Relaxed structures from a DFT study of B on O's site in La2O3 (Ia-3)

They can include metastable forms and reference structures, such as a clean host or a free molecule. Learned potentials proposed many of the starting structures, and made any amorphous part.

A periodic cell (BLa32O47, charge +1, net moment 2 μB), relaxed in HSE06 with forces of up to 0.46 eV/Å left:
80
Lattice="0 0 -11.3787 0 11.3787 0 11.3787 0 0" pbc="T T T"
La 2.871 8.82 -11.353
La 5.694 11.361 -11.376
La 8.511 2.473 -11.34
La 2.9 3.185 -11.348
La 0.023 5.714 -11.327
La 0.007 11.31 -11.328
O 4.114 1.449 -10.208
O 7.292 4.206 -10.2
O 1.577 7.166 -10.213
O 9.833 9.866 -10.227
O 10.245 1.56 -9.929
O 1.176 4.091 -9.926
O 6.87 7.255 -9.932
O 4.536 9.784 -9.918
O 7.133 1.142 -9.816
O 4.273 4.518 -9.822
O 9.932 6.851 -9.772
O 1.477 10.19 -9.766
La 5.701 2.83 -8.862
La 0.011 8.525 -8.833
La 2.592 5.717 -8.579
La 8.815 11.319 -8.581
La 8.223 5.679 -8.526
La 3.18 11.367 -8.521
La 0.008 2.831 -8.172
La 5.705 8.521 -8.21
O 9.94 4.527 -7.251
O 1.468 1.141 -7.222
O 6.859 4.079 -7.151
O 4.261 6.864 -7.249
O 7.134 10.186 -7.249
O 4.529 1.595 -7.148
O 1.201 7.28 -7.138
O 10.204 9.797 -7.128
O 9.644 1.385 -7.013
O 1.748 4.287 -6.989
O 7.287 7.135 -6.856
O 4.114 9.91 -6.857
La 2.869 2.606 -5.764
La 8.502 3.075 -5.763
La 0.126 5.688 -5.757
La 11.258 0.028 -5.735
La 5.725 5.693 -5.68
La 2.878 8.225 -5.683
La 8.524 8.831 -5.681
La 5.666 11.355 -5.686
B 11.277 2.858 -4.804
O 4.15 4.232 -4.551
O 7.229 1.439 -4.546
O 9.835 7.064 -4.536
O 1.573 10.025 -4.513
O 10.479 3.839 -4.264
O 4.546 7.271 -4.218
O 6.848 9.784 -4.219
O 4.112 1.187 -4.115
O 7.246 4.481 -4.116
O 1.494 6.873 -4.123
O 9.9 10.171 -4.117
La 5.691 2.834 -3.191
La 0.009 8.527 -3.192
La 3.184 5.671 -2.844
La 8.879 5.697 -2.827
La 2.596 11.272 -2.774
La 8.217 11.376 -2.847
La 5.722 8.504 -2.514
La 0.011 2.817 -2.159
O 7.209 6.816 -1.628
O 4.234 10.188 -1.603
O 9.904 1.095 -1.488
O 6.841 1.564 -1.472
O 4.554 4.098 -1.477
O 1.498 4.557 -1.5
O 10.226 7.263 -1.472
O 1.207 9.745 -1.451
O 1.632 1.417 -1.187
O 4.14 7.129 -1.155
O 7.283 9.9 -1.159
O 9.783 4.224 -1.145
La 5.735 5.665 -0.017
La 8.552 8.19 -0.001

A periodic cell (BLa32O47, net moment 1 μB), relaxed in HSE06 with forces of up to 0.21 eV/Å left:
80
Lattice="0 0 -11.3787 0 11.3787 0 11.3787 0 0" pbc="T T T"
La 2.861 8.829 -11.353
La 5.685 11.368 -11.371
La 8.518 2.478 -11.33
La 2.892 3.184 -11.334
La 0.015 5.71 -11.317
La 0.013 11.321 -11.317
O 4.112 1.451 -10.192
O 7.287 4.203 -10.188
O 1.57 7.173 -10.212
O 9.841 9.86 -10.233
O 10.24 1.558 -9.92
O 1.176 4.097 -9.915
O 6.864 7.261 -9.932
O 4.532 9.787 -9.91
O 7.122 1.145 -9.809
O 4.281 4.521 -9.82
O 9.925 6.859 -9.77
O 1.478 10.187 -9.757
La 5.696 2.834 -8.836
La 0.009 8.524 -8.815
La 2.598 5.723 -8.575
La 8.806 11.307 -8.582
La 8.215 5.683 -8.515
La 3.175 11.375 -8.501
La 5.703 8.524 -8.196
La 0.001 2.838 -8.129
O 9.934 4.57 -7.281
O 1.459 1.123 -7.222
O 4.265 6.869 -7.242
O 7.127 10.182 -7.244
O 4.519 1.589 -7.133
O 6.872 4.083 -7.141
O 1.205 7.27 -7.13
O 10.2 9.8 -7.122
O 9.576 1.369 -7.032
O 1.797 4.302 -7.008
O 7.281 7.14 -6.844
O 4.115 9.911 -6.844
La 11.235 0.102 -5.71
La 2.801 2.605 -5.717
La 8.579 3.084 -5.734
La 0.134 5.62 -5.734
La 5.727 5.677 -5.676
La 2.866 8.219 -5.673
La 8.536 8.836 -5.674
La 5.67 11.372 -5.677
B 11.292 2.901 -4.837
O 7.253 1.443 -4.531
O 4.142 4.226 -4.539
O 9.838 7.077 -4.531
O 1.57 10.014 -4.511
O 10.443 3.862 -4.173
O 4.547 7.264 -4.21
O 6.847 9.784 -4.209
O 4.144 1.168 -4.097
O 7.229 4.494 -4.1
O 1.501 6.863 -4.112
O 9.891 10.181 -4.105
La 5.697 2.832 -3.194
La 0.01 8.525 -3.204
La 8.214 -0.001 -2.834
La 3.183 5.668 -2.835
La 8.899 5.674 -2.834
La 2.583 11.279 -2.784
La 5.719 8.504 -2.51
La 0.014 2.825 -2.17
O 7.209 6.821 -1.625
O 4.234 10.187 -1.59
O 9.901 1.091 -1.48
O 6.84 1.567 -1.462
O 4.555 4.094 -1.47
O 1.503 4.567 -1.481
O 10.234 7.266 -1.472
O 1.2 9.749 -1.449
O 1.644 1.412 -1.164
O 9.754 4.247 -1.111
O 4.142 7.129 -1.141
O 7.278 9.9 -1.145
La 5.744 5.657 -0.018
La 8.559 8.183 -0.003

A periodic cell (BLa32O47, charge -1), relaxed in HSE06 with forces of up to 0.18 eV/Å left:
80
Lattice="0 0 -11.3787 0 11.3787 0 11.3787 0 0" pbc="T T T"
La 2.859 8.83 -11.354
La 5.687 11.371 -11.377
La 8.525 2.475 -11.328
La 2.878 3.19 -11.345
La 0.009 5.701 -11.322
La 0.012 11.329 -11.322
O 4.103 1.45 -10.203
O 7.289 4.202 -10.189
O 1.565 7.18 -10.222
O 9.844 9.858 -10.238
O 10.243 1.555 -9.92
O 1.174 4.096 -9.922
O 6.862 7.258 -9.932
O 4.537 9.785 -9.914
O 7.118 1.141 -9.814
O 4.282 4.521 -9.827
O 9.923 6.86 -9.765
O 1.478 10.187 -9.753
La 5.7 2.835 -8.829
La 0.008 8.517 -8.799
La 2.597 5.735 -8.584
La 8.807 11.301 -8.584
La 8.22 5.667 -8.501
La 3.178 11.377 -8.497
La 5.705 8.519 -8.197
La 0.003 2.843 -8.128
O 9.946 4.568 -7.29
O 1.464 1.13 -7.231
O 4.273 6.866 -7.248
O 7.118 10.184 -7.249
O 9.586 1.366 -7.054
O 4.535 1.57 -7.148
O 6.863 4.09 -7.148
O 1.227 7.269 -7.137
O 10.178 9.795 -7.132
O 1.829 4.283 -7.045
O 7.285 7.138 -6.846
O 4.113 9.906 -6.844
La 5.668 0 -5.679
La 11.221 0.149 -5.69
La 2.768 2.623 -5.703
La 8.651 3.064 -5.676
La 0.16 5.529 -5.679
La 5.738 5.663 -5.675
La 2.858 8.215 -5.676
La 8.545 8.83 -5.673
B 11.284 2.889 -4.812
O 7.241 1.439 -4.524
O 4.148 4.225 -4.546
O 9.829 7.104 -4.52
O 1.58 10.012 -4.499
O 10.376 3.963 -4.158
O 4.548 7.265 -4.21
O 6.848 9.783 -4.211
O 4.139 1.165 -4.094
O 7.208 4.499 -4.083
O 1.509 6.872 -4.1
O 9.89 10.17 -4.105
La 5.694 2.829 -3.201
La 0.008 8.525 -3.211
La 8.916 5.664 -2.862
La 8.232 0.01 -2.846
La 3.174 5.654 -2.842
La 2.576 11.284 -2.788
La 5.724 8.502 -2.512
La 11.37 2.828 -2.218
O 7.205 6.826 -1.62
O 4.232 10.19 -1.594
O 9.887 1.077 -1.457
O 6.841 1.574 -1.462
O 4.553 4.087 -1.473
O 1.507 4.589 -1.472
O 10.241 7.267 -1.467
O 1.201 9.752 -1.443
O 1.634 1.422 -1.179
O 9.743 4.247 -1.101
O 4.142 7.13 -1.135
O 7.279 9.901 -1.141
La 5.746 5.655 -0.023
La 8.563 8.177 -0.007

A periodic cell (BLa32O47, charge -2, net moment 1 μB), relaxed in HSE06:
80
Lattice="0 0 -11.3787 0 11.3787 0 11.3787 0 0" pbc="T T T"
La 8.52 2.506 -11.372
La 2.821 3.189 -11.374
La 11.361 5.72 -11.363
La 8.521 8.213 -11.365
O 4.114 1.463 -10.245
O 7.262 4.228 -10.191
O 1.563 7.181 -10.238
O 9.803 9.904 -10.241
O 10.213 1.593 -9.926
O 1.134 4.121 -9.929
O 6.852 7.246 -9.902
O 4.546 9.766 -9.947
O 7.137 1.156 -9.826
O 4.232 4.527 -9.801
O 9.905 6.858 -9.763
O 1.474 10.196 -9.812
La 5.704 2.835 -8.872
La 0.001 8.531 -8.855
La 2.518 5.722 -8.561
La 3.208 11.359 -8.559
La 8.841 11.358 -8.563
La 8.222 5.662 -8.503
La 0.019 2.823 -8.186
La 5.694 8.514 -8.204
O 1.498 1.14 -7.417
O 4.246 6.841 -7.277
O 7.14 10.182 -7.292
O 4.632 1.487 -7.224
O 9.951 4.51 -7.212
O 10.156 9.747 -7.209
O 6.887 4.073 -7.14
O 1.176 7.276 -7.141
O 9.709 1.426 -6.972
O 1.665 4.282 -6.984
O 7.285 7.124 -6.862
O 4.114 9.878 -6.86
La 0.008 0.002 -5.762
La 2.921 2.602 -5.799
La 5.719 5.666 -5.687
La 2.846 8.188 -5.685
La 8.56 8.837 -5.702
La 5.699 11.354 -5.692
La 8.629 3.13 -5.629
La 0.084 5.539 -5.591
O 4.173 4.233 -4.56
O 7.298 1.441 -4.524
O 9.835 7.162 -4.54
O 1.597 9.903 -4.54
B 0.938 1.919 -4.401
O 4.545 7.257 -4.228
O 6.864 9.763 -4.228
O 4.285 1.132 -4.13
O 10.058 4.267 -4.108
O 7.129 4.527 -4.09
O 1.492 6.842 -4.091
O 9.897 10.155 -4.142
La 5.696 2.821 -3.196
La 0.011 8.546 -3.207
La 2.477 0.074 -2.895
La 3.169 5.628 -2.859
La 8.257 11.376 -2.867
La 8.828 5.751 -2.844
La 5.668 8.541 -2.519
La 11.304 2.929 -2.435
O 7.104 6.891 -1.553
O 4.231 10.218 -1.594
O 9.847 1.14 -1.499
O 6.842 1.578 -1.475
O 4.536 4.09 -1.464
O 1.471 4.628 -1.499
O 10.195 7.329 -1.45
O 1.151 9.813 -1.477
O 4.09 7.139 -1.158
O 7.28 9.921 -1.164
O 1.564 1.488 -1.11
O 9.705 4.304 -1.092
La 0.001 0.013 -0.007
La 5.684 0.004 -0.04
La 5.683 5.688 0.001
La 2.828 8.88 -0.039

A periodic cell (BLa32O47, charge -3), relaxed in HSE06:
80
Lattice="0 0 -11.3787 0 11.3787 0 11.3787 0 0" pbc="T T T"
La 8.519 2.504 -11.367
La 2.814 3.187 -11.366
La 11.353 5.716 -11.356
La 8.521 8.209 -11.362
O 4.124 1.463 -10.249
O 7.253 4.224 -10.18
O 1.562 7.176 -10.239
O 9.798 9.898 -10.241
O 4.554 9.752 -9.95
O 10.2 1.591 -9.921
O 1.13 4.127 -9.92
O 6.851 7.241 -9.901
O 7.136 1.149 -9.822
O 4.231 4.527 -9.796
O 9.901 6.859 -9.753
O 1.479 10.176 -9.823
La 5.701 2.827 -8.862
La 0.005 8.533 -8.848
La 2.516 5.724 -8.559
La 3.215 11.353 -8.564
La 8.847 11.354 -8.554
La 8.223 5.656 -8.496
La 0.019 2.818 -8.175
La 5.695 8.508 -8.198
O 1.495 1.128 -7.515
O 4.248 6.838 -7.277
O 7.143 10.17 -7.294
O 4.661 1.445 -7.242
O 9.943 4.52 -7.201
O 10.145 9.729 -7.226
O 6.892 4.066 -7.135
O 1.179 7.276 -7.137
O 9.688 1.431 -6.965
O 1.653 4.3 -6.991
O 7.289 7.119 -6.864
O 4.116 9.864 -6.855
La 2.892 2.601 -5.815
La 0.04 0.049 -5.742
La 5.714 5.654 -5.684
La 2.843 8.187 -5.679
La 8.576 8.836 -5.701
La 5.702 11.349 -5.691
La 8.633 3.13 -5.62
La 0.096 5.512 -5.571
O 7.307 1.438 -4.521
O 4.215 4.251 -4.537
O 9.837 7.153 -4.536
O 1.596 9.896 -4.546
B 1.027 1.904 -4.411
O 4.543 7.256 -4.229
O 6.867 9.751 -4.225
O 4.32 1.107 -4.123
O 10.06 4.257 -4.086
O 7.139 4.525 -4.086
O 1.494 6.841 -4.084
O 9.884 10.138 -4.126
La 5.689 2.816 -3.201
La 0.017 8.556 -3.209
La 2.462 0.127 -2.935
La 3.16 5.591 -2.871
La 8.263 11.37 -2.868
La 8.829 5.75 -2.837
La 5.66 8.536 -2.521
La 11.319 2.918 -2.422
O 7.099 6.889 -1.551
O 4.243 10.205 -1.58
O 9.841 1.135 -1.49
O 6.842 1.574 -1.471
O 4.543 4.081 -1.453
O 1.467 4.633 -1.471
O 1.141 9.809 -1.478
O 10.194 7.335 -1.445
O 4.088 7.128 -1.158
O 7.284 9.916 -1.161
O 1.549 1.493 -1.051
O 9.665 4.333 -1.06
La 2.824 8.88 -0.054
La 0.006 0.009 -0.003
La 5.677 5.682 0.001
La 5.682 11.377 -0.044

A periodic cell (BLa32O47, charge +1), relaxed in HSE06:
80
Lattice="0 0 -11.3787 0 11.3787 0 11.3787 0 0" pbc="T T T"
La 5.653 0.03 -11.324
La 8.475 2.584 -11.318
La 0.023 5.706 -11.346
La 0.091 11.364 -11.325
O 4.093 1.492 -10.21
O 7.317 4.232 -10.229
O 1.584 7.184 -10.215
O 9.829 9.944 -10.212
O 10.214 1.609 -10.019
O 1.187 4.131 -9.915
O 4.253 4.583 -9.879
O 6.884 7.28 -9.93
O 4.527 9.816 -9.929
O 7.159 1.198 -9.789
O 9.934 6.88 -9.784
O 1.46 10.241 -9.794
La 0.025 8.518 -8.853
La 5.65 2.924 -8.814
La 8.863 0.026 -8.555
La 3.205 0.015 -8.537
La 2.584 5.69 -8.518
La 8.241 5.7 -8.531
La 0.019 2.897 -8.223
La 5.703 8.55 -8.24
O 1.519 1.241 -7.272
O 9.946 4.547 -7.265
O 4.264 6.928 -7.297
O 7.184 10.206 -7.294
O 4.621 1.483 -7.213
O 6.954 4.115 -7.165
O 1.193 7.295 -7.147
O 10.241 9.815 -7.08
O 9.852 1.458 -6.902
O 1.546 4.269 -6.885
O 7.331 7.189 -6.871
O 4.112 9.918 -6.878
La 3.039 2.749 -5.888
La 0.111 0.021 -5.836
La 8.495 8.826 -5.753
La 5.655 0.001 -5.727
La 8.572 3.169 -5.677
La 0.037 5.696 -5.69
La 5.689 5.669 -5.748
La 2.88 8.22 -5.704
O 1.612 9.969 -4.552
O 7.226 1.466 -4.546
O 4.184 4.264 -4.508
O 9.828 7.277 -4.492
O 10.217 4.173 -4.213
O 4.538 7.276 -4.238
O 6.891 9.758 -4.236
O 4.231 1.178 -4.142
O 7.186 4.537 -4.126
O 1.485 6.884 -4.088
O 10.087 10.578 -3.747
B 10.673 0.335 -3.186
La 5.678 2.89 -3.203
La 0.092 8.49 -3.131
La 2.551 0.031 -2.853
La 3.191 5.679 -2.865
La 8.872 5.722 -2.863
La 7.896 11.361 -2.826
La 0.072 2.992 -2.538
La 5.659 8.492 -2.51
O 10.097 0.83 -2.023
O 7.177 6.874 -1.594
O 4.212 10.259 -1.609
O 4.553 4.127 -1.48
O 1.482 4.608 -1.537
O 10.252 7.277 -1.458
O 6.877 1.608 -1.442
O 1.204 9.799 -1.445
O 1.58 1.511 -1.201
O 9.825 4.166 -1.197
O 4.125 7.171 -1.165
O 7.195 9.912 -1.114
La 2.867 3.214 -0.008
La 5.709 5.708 -0.02
La 8.55 8.223 -0.001
La 2.865 8.856 0

A periodic cell (BLa32O47, charge +5), relaxed in DD-RSH-CAM with forces of up to 0.18 eV/Å left:
80
Lattice="0 0 -11.3787 0 11.3787 0 11.3787 0 0" pbc="T T T"
La 2.831 3.249 -11.357
La 5.682 5.737 -11.361
La 8.519 8.236 -11.371
La 5.724 0.016 -11.31
La 11.29 0.024 -11.342
La 8.502 2.537 -11.337
La 11.37 5.747 -11.323
La 2.848 8.827 -11.273
O 4.05 1.477 -10.253
O 7.277 4.277 -10.215
O 1.55 7.194 -10.18
O 9.771 9.953 -10.217
O 10.194 1.578 -9.891
O 1.138 4.138 -9.888
O 6.844 7.317 -9.886
O 7.143 1.206 -9.79
O 4.204 4.573 -9.799
O 9.905 6.899 -9.788
O 1.424 10.283 -9.792
O 4.453 9.83 -9.745
La 5.705 2.925 -8.909
La 11.349 8.544 -8.86
La 8.801 0.013 -8.593
La 3.103 0.096 -8.633
La 2.485 5.715 -8.561
La 8.232 5.689 -8.531
La 5.752 8.45 -8.26
La 11.35 2.876 -8.201
O 7.064 10.2 -7.286
O 4.562 1.663 -7.229
O 9.912 4.505 -7.246
O 4.22 6.914 -7.242
O 1.438 1.23 -7.092
O 6.853 4.128 -7.135
O 1.126 7.257 -7.136
O 10.15 9.811 -7.139
O 1.594 4.258 -6.862
O 9.724 1.429 -6.838
O 7.266 7.149 -6.842
O 3.637 10.279 -6.353
La 3.007 2.688 -5.958
La 11.162 11.309 -5.853
La 5.872 0.081 -5.774
La 8.527 3.205 -5.69
La 5.732 5.704 -5.682
La 11.333 5.693 -5.682
La 2.819 7.994 -5.68
La 8.482 8.829 -5.654
B 2.996 10.872 -5.301
O 3.548 0.579 -4.66
O 1.891 10.277 -4.737
O 7.128 1.52 -4.48
O 4.155 4.099 -4.464
O 9.772 7.162 -4.482
O 6.838 9.863 -4.26
O 10.278 4.032 -4.226
O 4.518 7.208 -4.21
O 7.184 4.568 -4.061
O 1.44 6.936 -4.098
O 9.976 10.234 -4.107
La 5.818 3.041 -3.063
La 11.299 8.49 -3.105
La 8.169 0.027 -2.8
La 3.176 5.71 -2.789
La 8.845 5.75 -2.811
La 5.687 8.535 -2.503
La 2.565 11.308 -2.468
La 11.246 3.003 -2.342
O 9.876 1.22 -1.554
O 7.147 6.891 -1.585
O 1.432 4.589 -1.538
O 10.204 7.324 -1.468
O 1.207 9.796 -1.478
O 4.235 10.247 -1.475
O 6.82 1.596 -1.432
O 4.53 4.176 -1.44
O 1.545 1.532 -1.258
O 7.252 9.941 -1.168
O 9.797 4.262 -1.139
O 4.103 7.197 -1.142

A periodic cell (BLa32O47, charge +4, net moment 1 μB), relaxed in DD-RSH-CAM with forces of up to 0.12 eV/Å left:
80
Lattice="0 0 -11.3787 0 11.3787 0 11.3787 0 0" pbc="T T T"
La 5.674 5.743 -11.359
La 8.51 8.241 -11.37
La 5.711 0.027 -11.32
La 11.293 0.035 -11.337
La 8.501 2.551 -11.34
La 2.824 3.249 -11.35
La 11.36 5.744 -11.33
La 2.836 8.856 -11.3
O 4.064 1.492 -10.237
O 7.262 4.282 -10.205
O 1.551 7.201 -10.189
O 9.761 9.95 -10.206
O 10.181 1.589 -9.888
O 1.131 4.146 -9.888
O 6.838 7.319 -9.881
O 7.133 1.208 -9.784
O 4.2 4.578 -9.795
O 9.897 6.899 -9.787
O 4.463 9.824 -9.772
O 1.426 10.269 -9.799
La 5.688 2.918 -8.886
La 11.347 8.548 -8.857
La 8.811 0.017 -8.582
La 3.11 0.102 -8.627
La 2.474 5.71 -8.564
La 8.225 5.69 -8.526
La 5.744 8.457 -8.254
La 11.347 2.878 -8.205
O 4.217 6.905 -7.252
O 7.076 10.193 -7.302
O 1.435 1.213 -7.197
O 4.543 1.645 -7.203
O 9.911 4.513 -7.233
O 6.865 4.123 -7.126
O 1.117 7.244 -7.137
O 10.167 9.829 -7.135
O 1.596 4.248 -6.862
O 9.731 1.439 -6.834
O 7.267 7.148 -6.845
O 3.686 10.218 -6.397
La 2.92 2.654 -5.877
La 5.893 0.098 -5.789
La 11.207 11.363 -5.822
La 8.539 3.21 -5.673
La 5.723 5.692 -5.686
La 11.335 5.673 -5.664
La 2.813 7.967 -5.684
La 8.508 8.839 -5.662
B 3.079 10.796 -5.314
O 1.95 10.228 -4.775
O 3.678 0.46 -4.659
O 7.153 1.524 -4.473
O 4.169 4.101 -4.483
O 9.781 7.171 -4.486
O 6.86 9.864 -4.262
O 10.187 4.124 -4.179
O 4.516 7.2 -4.21
O 7.159 4.572 -4.053
O 1.438 6.92 -4.088
O 9.981 10.223 -4.11
La 5.812 3.035 -3.069
La 11.295 8.493 -3.108
La 8.185 0.029 -2.803
La 3.174 5.692 -2.793
La 8.84 5.745 -2.808
La 5.671 8.556 -2.511
La 2.51 11.37 -2.514
La 11.276 2.976 -2.382
O 7.125 6.912 -1.573
O 9.874 1.224 -1.546
O 1.432 4.586 -1.529
O 10.2 7.337 -1.466
O 1.189 9.824 -1.501
O 4.21 10.288 -1.503
O 6.823 1.602 -1.437
O 4.533 4.174 -1.442
O 4.092 7.203 -1.152
O 7.245 9.95 -1.17
O 1.527 1.524 -1.142
O 9.783 4.277 -1.132

A periodic cell (BLa32O47, charge +3), relaxed in DD-RSH-CAM with forces of up to 0.41 eV/Å left:
80
Lattice="0 0 -11.3787 0 11.3787 0 11.3787 0 0" pbc="T T T"
La 2.877 8.846 -11.357
La 5.663 0.013 -11.334
La 8.474 2.578 -11.32
La 0.03 5.72 -11.334
La 0.09 11.356 -11.32
O 4.112 1.481 -10.204
O 7.325 4.225 -10.231
O 1.582 7.176 -10.206
O 9.838 9.943 -10.221
O 10.218 1.604 -10.023
O 1.195 4.127 -9.914
O 6.881 7.275 -9.92
O 4.517 9.824 -9.912
O 7.163 1.203 -9.808
O 4.262 4.548 -9.804
O 9.934 6.871 -9.793
O 1.462 10.264 -9.777
La 5.718 2.893 -8.878
La 0.01 8.52 -8.875
La 3.203 0.011 -8.556
La 8.855 0.019 -8.573
La 2.544 5.721 -8.543
La 8.229 5.701 -8.534
La 0.013 2.893 -8.207
La 5.688 8.54 -8.236
O 9.938 4.526 -7.268
O 4.268 6.871 -7.275
O 7.14 10.23 -7.283
O 1.516 1.231 -7.165
O 4.567 1.637 -7.183
O 1.194 7.308 -7.159
O 6.899 4.126 -7.15
O 10.187 9.775 -7.109
O 9.851 1.435 -6.919
O 1.6 4.26 -6.863
O 7.321 7.196 -6.859
O 4.109 9.945 -6.886
La 0.078 11.289 -5.9
La 3.033 2.634 -5.85
La 8.461 8.833 -5.756
La 5.663 0 -5.738
La 8.575 3.166 -5.687
La 0.02 5.742 -5.726
La 5.74 5.722 -5.694
La 2.888 8.21 -5.703
O 4.161 4.269 -4.566
O 7.166 1.476 -4.545
O 9.823 7.282 -4.496
O 1.605 9.943 -4.537
O 4.052 1.25 -4.169
O 10.306 4.162 -4.235
O 4.558 7.287 -4.224
O 6.866 9.808 -4.245
O 7.206 4.53 -4.118
O 1.486 6.872 -4.102
O 10.13 10.624 -3.78
B 10.699 0.382 -3.232
La 5.671 2.908 -3.209
La 0.096 8.475 -3.129
La 3.22 5.725 -2.852
La 8.887 5.736 -2.86
La 2.562 11.312 -2.782
La 7.916 11.377 -2.835
La 0.033 3.043 -2.47
La 5.69 8.497 -2.488
O 10.143 0.866 -2.066
O 1.499 4.598 -1.573
O 7.189 6.857 -1.586
O 4.229 10.229 -1.588
O 6.879 1.604 -1.461
O 4.55 4.142 -1.483
O 10.252 7.255 -1.459
O 1.214 9.78 -1.429
O 1.604 1.511 -1.238
O 9.844 4.144 -1.202
O 4.136 7.172 -1.16
O 7.213 9.919 -1.136
La 2.883 3.21 -0.005
La 5.709 5.713 -0.004
La 8.548 8.213 -0.002

A periodic cell (BLa32O47, charge +2, net moment 1 μB), relaxed in DD-RSH-CAM with forces of up to 0.43 eV/Å left:
80
Lattice="0 0 -11.3787 0 11.3787 0 11.3787 0 0" pbc="T T T"
La 0.019 5.709 -11.353
La 8.544 8.213 -11.377
La 2.865 8.861 -11.373
La 5.653 0.018 -11.334
La 8.489 2.577 -11.338
La 0.091 11.359 -11.321
O 4.107 1.485 -10.207
O 7.331 4.223 -10.237
O 1.573 7.187 -10.21
O 9.829 9.941 -10.209
O 10.217 1.608 -10.017
O 1.19 4.137 -9.918
O 6.878 7.269 -9.921
O 4.521 9.82 -9.919
O 7.167 1.203 -9.807
O 4.262 4.549 -9.809
O 9.927 6.876 -9.789
O 1.461 10.25 -9.784
La 5.714 2.883 -8.875
La 0.007 8.525 -8.864
La 8.867 0.024 -8.56
La 2.546 5.732 -8.554
La 3.201 0.02 -8.544
La 8.233 5.703 -8.535
La 0.024 2.892 -8.217
La 5.699 8.547 -8.234
O 9.95 4.533 -7.269
O 4.272 6.88 -7.278
O 7.165 10.219 -7.294
O 1.514 1.232 -7.223
O 4.589 1.584 -7.201
O 6.898 4.133 -7.159
O 1.194 7.301 -7.154
O 10.22 9.814 -7.085
O 9.85 1.459 -6.91
O 1.622 4.271 -6.9
O 7.338 7.201 -6.862
O 4.112 9.931 -6.889
La 3.019 2.674 -5.831
La 8.491 8.843 -5.75
La 0.089 11.368 -5.846
La 5.656 0.01 -5.737
La 8.572 3.175 -5.683
La 0.04 5.704 -5.701
La 5.748 5.732 -5.694
La 2.883 8.214 -5.703
O 7.2 1.477 -4.551
O 4.195 4.272 -4.583
O 9.838 7.276 -4.498
O 1.608 9.96 -4.547
O 4.176 1.206 -4.168
O 10.233 4.173 -4.228
O 4.547 7.281 -4.228
O 6.872 9.78 -4.244
O 7.197 4.543 -4.12
O 1.492 6.875 -4.101
O 10.086 10.575 -3.738
B 10.669 0.332 -3.182
La 5.681 2.899 -3.216
La 0.098 8.482 -3.132
La 3.202 5.687 -2.864
La 8.893 5.723 -2.859
La 2.545 11.375 -2.822
La 7.889 11.363 -2.831
La 0.067 2.994 -2.526
La 5.665 8.495 -2.49
O 10.097 0.829 -2.027
O 7.176 6.863 -1.583
O 4.213 10.249 -1.6
O 6.874 1.606 -1.456
O 4.546 4.132 -1.485
O 1.491 4.602 -1.548
O 10.246 7.271 -1.46
O 1.21 9.793 -1.44
O 1.584 1.508 -1.197
O 9.839 4.161 -1.206
O 4.123 7.163 -1.161
O 7.192 9.908 -1.122
La 2.867 3.213 -0.005
La 5.706 5.707 -0.012

A periodic cell (BLa32O47, charge +1, net moment 2 μB), relaxed in DD-RSH-CAM with forces of up to 0.10 eV/Å left:
80
Lattice="0 0 -11.3787 0 11.3787 0 11.3787 0 0" pbc="T T T"
La 2.867 8.826 -11.354
La 8.508 2.467 -11.339
La 2.9 3.191 -11.349
La 0.024 5.719 -11.322
La 0.004 11.309 -11.326
O 4.117 1.45 -10.208
O 7.287 4.206 -10.199
O 1.577 7.167 -10.21
O 9.833 9.867 -10.223
O 10.242 1.558 -9.93
O 1.178 4.094 -9.926
O 6.873 7.253 -9.932
O 4.534 9.786 -9.919
O 7.134 1.144 -9.819
O 4.268 4.518 -9.827
O 9.93 6.856 -9.771
O 1.478 10.187 -9.767
La 5.7 2.833 -8.872
La 0.013 8.524 -8.841
La 2.585 5.714 -8.576
La 8.821 11.325 -8.577
La 8.219 5.677 -8.528
La 3.185 11.366 -8.524
La 0.007 2.83 -8.17
La 5.705 8.521 -8.203
O 1.471 1.143 -7.221
O 4.532 1.592 -7.154
O 6.863 4.08 -7.153
O 9.939 4.523 -7.248
O 4.259 6.868 -7.248
O 7.135 10.183 -7.247
O 1.2 7.278 -7.136
O 10.199 9.794 -7.132
O 9.649 1.385 -7.014
O 1.746 4.286 -6.992
O 7.287 7.134 -6.86
O 4.116 9.91 -6.859
La 2.883 2.604 -5.774
La 8.499 3.08 -5.763
La 0.126 5.69 -5.756
La 11.258 0.01 -5.748
La 5.724 5.694 -5.682
La 2.879 8.216 -5.683
La 8.523 8.838 -5.679
La 5.67 11.354 -5.686
B 11.284 2.857 -4.8
O 4.155 4.232 -4.551
O 7.23 1.437 -4.542
O 9.837 7.062 -4.529
O 1.572 10.025 -4.505
O 10.474 3.834 -4.265
O 4.546 7.268 -4.218
O 6.85 9.784 -4.218
O 4.114 1.189 -4.121
O 7.244 4.48 -4.12
O 1.496 6.876 -4.126
O 9.9 10.164 -4.121
La 5.691 2.832 -3.198
La 0.009 8.525 -3.194
La 3.191 5.672 -2.844
La 8.877 5.701 -2.822
La 2.594 11.272 -2.768
La 8.214 11.372 -2.845
La 5.722 8.505 -2.51
La 0.006 2.825 -2.148
O 7.209 6.818 -1.625
O 4.233 10.187 -1.602
O 9.899 1.1 -1.479
O 6.845 1.559 -1.476
O 4.552 4.102 -1.48
O 1.5 4.561 -1.49
O 10.222 7.262 -1.47
O 1.209 9.748 -1.45
O 1.623 1.421 -1.191
O 4.144 7.13 -1.157
O 7.279 9.898 -1.16
O 9.784 4.228 -1.145
La 5.733 5.664 -0.016
La 8.555 8.187 0
La 5.695 11.364 0.001
